Measurements on CaNb2O6 (Pbcn) find a formation enthalpy of -2664 kJ/mol (powder, 298.15 K). When CaNb2O6 (space group C2/m) is calculated with PBEsol, the energy of formation is -2.97 eV per atom.